Simulation summary

| Formula | Space group | System | Functional | Remark | Volume [Å³ per atom] | experimental value |
|---|---|---|---|---|---|---|
| PbCsBr₃ | P4/mbm, No. 127 | - | DFT-r2SCAN | - | 40.8 | PbCsBr3 (Pnma): volume = 39.66 Å³/atom (293 K, diffraction) |
| gamma-AlTi | - | +0.75% uniaxial strain along [110] | r²SCAN+rVV10 | - | 16.0 | - |
| AuCuPt₂Mn₄ | C222, No. 21 | - | SevenNet-l3i5 (machine-learned potential) | - | 14.5 | - |
| CuCo₅Ta₆ | Immm, No. 71 | - | DFT-PBEsol | - | 14.2 | - |
| Al₂SeSCl₂ | Pm, No. 6 | -2.4% uniaxial strain along [010] | r²SCAN+D4 | - | 24.2 | - |
| LuCoGa5 | P4/mmm | - | WC | - | 16.3 | - |
| WZr₃Se₆ | R3̄, No. 148 | - | PET-OMat-S (machine-learned potential) | - | 22.3 | - |
| ZnCa₂Ge | Fm3̄m, No. 225 | - | DFT-HSE06 | - | 24.5 | - |
| SnRb₂Cl₄ | C2/m, No. 12 | - | PET-OMat-S (machine-learned potential) | doubtful: it relaxed to a cell whose proportions differ from the given one's by over 8% | 34.3 | - |
| CuPd₂Ta | I4/mmm, No. 139 | - | SCAN+rVV10 | - | 14.2 | - |
| NiFe₇ | Pmmm, No. 47 | -1.5% biaxial strain in the (001) plane | DFT-HSE06 | - | 12.1 | - |
| alpha-Bi2SeO5 | Aem2 | +4.5% biaxial strain in the (010) plane | r²SCAN+D3(BJ) | - | 16.8 | unstrained Bi2SeO5 (Aem2): volume = 15.91 Å³/atom (293 K, diffraction) |
| CoRu₇ | Fm3̄m, No. 225 | - | DFT-HSE06 | - | 12.9 | - |
| CuCa₃N₂O | P4/mmm, No. 123 | +1% uniaxial strain along [001] | SevenNet-l3i5 (machine-learned potential) | - | 15.5 | - |
| PtHfO₄ | Cmmm, No. 65 | - | SevenNet-l3i5 (machine-learned potential) | - | 12.1 | - |
| BeHgSn2As4 | I-4 | - | PET-MAD-S 1.6 (machine-learned potential) | - | 25.2 | - |
| AgAlHfSe4 | I-4 | - | PET-OMAD-S (machine-learned potential) | - | 26.7 | - |
| IrWO₄ | Cmmm, No. 65 | -1% biaxial strain in the (100) plane | DFT (LDA) | - | 10.5 | - |
| Cd₄Au | I4/m, No. 87 | - | r²SCAN+SOC | - | 20.0 | - |
| ScMn2P2 | I4/mmm | - | DFT-PBEsol | - | 12.9 | - |
| Sr2PtCu | P63/mmc | +1.5% biaxial strain in the (0001) plane | DFT-HSE06 | - | 33.4 | - |
| HfSi4C4Sn | Cm | -1.5% biaxial strain in the (001) plane | DFT-r2SCAN | - | 13.6 | - |
| C₆H₆N₂O₂Te | P1̄, No. 2 | -2% biaxial strain in the (001) plane | rVV10 | - | 11.2 | - |
| Ag₄Au₅Pd | Cmmm, No. 65 | - | DFT-PBEsol | - | 16.5 | - |
| C₇H₄BrNS | P2₁, No. 4 | at 4.5 GPa | PET-OMat-S+D3(BJ) (machine-learned potential) | - | 10.1 | - |
| Pd₆CoTa | P6̄m2, No. 187 | - | PET-OMat-S (machine-learned potential) | - | 15.0 | - |
| IrV₇ | Im3̄m, No. 229 | - | DFT-r2SCAN | - | 13.2 | - |
| Al₂AgS₄ | P4̄2m, No. 111 | +1% biaxial strain in the (001) plane | PET-OMat-S (machine-learned potential) | - | 22.8 | - |
| Li2HPS4 | P1 | - | DFT-HSE06 | - | 19.1 | - |
| Sn₂Pb₃Se₅ | I4/mmm, No. 139 | -0.5% biaxial strain in the (001) plane | MACE-MPA-0 (machine-learned potential) | - | 29.0 | - |
| In₁₂C₂P₃N | P1, No. 1 | +1.2% biaxial strain in the (001) plane | DFT-HSE06 | - | 20.8 | - |
| Mn₂Mg₂S₃Se | R3̄m, No. 166 | - | DFT-r2SCAN | not the ground state | 18.3 | - |